DFT results

BiFeO3 (P4mm, tetragonal)
functional: MACE-MPA-0 (machine-learned potential)
remark: not the ground state
V/N: 14 Å³ per atom
experiment: BiFeO3 (R3c): volume 12.47 Å³/atom (295 K, diffraction)